Relaxed structures from a DFT study of Si on Mo's site in MoS2 (P63/mmc)

They can include metastable forms and reference structures, such as a clean host or a free molecule. Learned potentials proposed many of the starting structures, and made any amorphous part.

A periodic cell (Mo17S36Si, atomic moments summing to 1.7 μB), relaxed in r2SCAN+rVV10 with forces of up to 0.12 eV/Å left:
54
Lattice="9.5196 0 0 4.7598 8.2442 0 0 0 12.4361" pbc="T T T"
S 4.767 0.899 1.5
S 6.353 3.668 1.548
S 4.766 6.41 1.547
S 7.952 6.426 1.503
S 11.094 6.429 1.502
S 1.56 0.92 1.604
S 7.971 0.936 1.606
S 9.512 3.644 1.603
S 3.152 3.653 1.552
Mo 3.248 1.806 3.095
Mo 6.274 1.823 3.094
Si 9.528 1.839 3.1
Mo 4.748 4.569 3.094
Mo 7.894 4.648 3.094
Mo 11.123 4.657 3.094
Mo 6.383 7.258 3.095
Mo 9.521 7.33 3.095
Mo 12.655 7.265 3.095
S 1.563 0.918 4.588
S 7.969 0.933 4.587
S 9.512 3.643 4.587
S 3.152 3.653 4.636
S 6.353 3.668 4.64
S 4.766 6.409 4.642
S 4.767 0.898 4.69
S 7.953 6.424 4.687
S 11.094 6.428 4.687
S 3.172 1.831 7.758
S 6.347 1.83 7.758
S 9.519 1.831 7.759
S 4.758 4.578 7.76
S 7.933 4.578 7.759
S 11.105 4.578 7.758
S 6.345 7.328 7.759
S 9.52 7.329 7.761
S 12.693 7.328 7.758
Mo 1.59 0.919 9.312
Mo 4.764 0.92 9.312
Mo 7.938 0.92 9.312
Mo 3.176 3.666 9.312
Mo 6.351 3.666 9.312
Mo 9.524 3.667 9.312
Mo 4.764 6.415 9.312
Mo 7.937 6.415 9.312
Mo 11.112 6.415 9.311
S 3.171 1.83 10.866
S 6.347 1.83 10.866
S 9.519 1.83 10.865
S 4.758 4.578 10.864
S 7.933 4.577 10.865
S 11.105 4.578 10.866
S 6.345 7.328 10.865
S 9.521 7.327 10.863
S 12.693 7.329 10.866

A periodic cell (Mo17S36Si, charge -2), relaxed in r2SCAN+rVV10 with forces of up to 0.19 eV/Å left:
54
Lattice="9.5196 0 0 4.7598 8.2442 0 0 0 12.4361" pbc="T T T"
S 1.649 0.876 1.494
S 9.516 3.742 1.495
S 7.975 6.439 1.532
S 4.826 0.924 1.558
S 6.348 3.64 1.594
S 3.193 3.679 1.553
S 4.736 6.425 1.595
S 11.145 6.47 1.567
S 8.116 1.021 1.891
Si 9.873 2.036 2.904
Mo 3.227 1.827 3.09
Mo 4.765 4.582 3.121
Mo 7.915 4.635 3.082
Mo 11.124 4.624 3.09
Mo 6.383 7.28 3.083
Mo 9.528 7.336 3.127
Mo 6.295 1.836 3.211
Mo 12.672 7.282 3.216
S 1.48 0.925 4.514
S 9.474 3.562 4.516
S 4.721 0.909 4.725
S 3.165 3.662 4.652
S 6.367 3.709 4.676
S 4.807 6.405 4.679
S 7.947 6.422 4.664
S 11.074 6.38 4.719
S 7.817 0.843 4.84
S 3.176 1.836 7.761
S 6.355 1.834 7.752
S 9.527 1.837 7.761
S 4.765 4.583 7.762
S 7.941 4.583 7.764
S 11.11 4.58 7.762
S 6.352 7.332 7.764
S 9.524 7.332 7.761
S 12.699 7.336 7.751
Mo 1.597 0.924 9.32
Mo 4.772 0.925 9.314
Mo 7.942 0.923 9.311
Mo 3.184 3.671 9.317
Mo 6.356 3.668 9.318
Mo 9.529 3.671 9.322
Mo 4.767 6.42 9.318
Mo 7.943 6.419 9.321
Mo 11.118 6.421 9.313
S 3.182 1.835 10.874
S 6.355 1.832 10.873
S 9.523 1.833 10.874
S 4.767 4.584 10.874
S 7.936 4.581 10.874
S 11.114 4.586 10.873
S 6.349 7.332 10.875
S 9.53 7.334 10.872
S 12.697 7.336 10.872

A periodic cell (Mo17S36Si, charge -1, atomic moments summing to 0.9 μB), relaxed in r2SCAN+rVV10 with forces of up to 0.23 eV/Å left:
54
Lattice="9.5196 0 0 4.7598 8.2442 0 0 0 12.4361" pbc="T T T"
S 1.665 0.864 1.472
S 3.216 3.69 1.545
S 9.515 3.762 1.475
S 7.985 6.444 1.508
S 4.827 0.924 1.574
S 6.358 3.633 1.604
S 4.734 6.437 1.604
S 11.146 6.47 1.579
S 8.097 1.009 1.879
Si 9.889 2.046 2.855
Mo 3.221 1.848 3.083
Mo 4.774 4.586 3.13
Mo 11.142 4.611 3.082
Mo 7.91 4.659 3.081
Mo 6.4 7.265 3.08
Mo 9.518 7.329 3.131
Mo 6.294 1.826 3.231
Mo 12.661 7.284 3.234
S 1.47 0.927 4.501
S 9.473 3.558 4.504
S 4.691 0.907 4.721
S 3.171 3.664 4.655
S 6.378 3.704 4.69
S 4.809 6.416 4.691
S 7.949 6.424 4.69
S 11.06 6.356 4.718
S 7.792 0.831 4.839
S 3.176 1.836 7.764
S 6.352 1.836 7.758
S 9.526 1.837 7.764
S 4.765 4.583 7.764
S 7.941 4.582 7.766
S 11.11 4.58 7.764
S 6.352 7.333 7.766
S 9.524 7.333 7.764
S 12.699 7.332 7.758
Mo 1.596 0.924 9.322
Mo 4.771 0.925 9.316
Mo 7.942 0.923 9.313
Mo 3.183 3.671 9.318
Mo 6.356 3.67 9.319
Mo 9.529 3.671 9.322
Mo 4.768 6.42 9.319
Mo 7.943 6.42 9.32
Mo 11.118 6.42 9.315
S 3.181 1.836 10.873
S 6.354 1.832 10.872
S 9.522 1.833 10.873
S 4.766 4.583 10.873
S 7.936 4.582 10.873
S 11.114 4.585 10.873
S 6.35 7.331 10.873
S 9.529 7.333 10.871
S 12.697 7.335 10.871
